DFT results

PET-OMat-S (machine-learned potential) predicts that ordered GaP0.2As0.8 (Imm2) ((001) in-plane biaxial strain of -1.5%) has a cell volume per atom of 22.8 Å3/atom.
Stillinger-Weber (force field) gives HgCdSeTe (P3m1) a cell volume per atom of 30.8 Å3/atom.
DFT-PBEsol gives W8Pt (I4/mmm) (at 4 GPa) a cell volume per atom of 15.5 Å3/atom.
SevenNet-l3i5 (machine-learned potential) predicts that Ti5NbNi6 (Immm) has a cell volume per atom of 13.8 Å3/atom.
HSEsol predicts that MgAgAs-type ErNiSb has a cell volume per atom of 20.0 Å3/atom. In experiments on ErNiSb (F-43m), the volume is 20.55 Å³/atom (diffraction).
DFT-r2SCAN predicts that SrCa5Pt3Li3 (Cm) (1 GPa) has a cell volume per atom of 27.3 Å3/atom.
DFT-PBEsol gives Li2MgCl2Br2 (Cmmm) a cell volume per atom of 20.9 Å3/atom.
DFT-PBEsol gives Ba2Zn2As2O (I4/mmm) a cell volume per atom of 22.7 Å3/atom.